Simulation summary

As measured, unstrained Mo2N (I41/amd) has a volume of 11.76 Å³/atom (diffraction). tetragonal dimolybdenum nitride (+1.5% uniaxial strain along [100]) was studied in GGA-PBEsol, where its volume equals 12 Å³ per atom.
BaMoO$_2$S (P4/mmm) was studied in GGA-PBEsol, where its volume equals 16 Å³ per atom.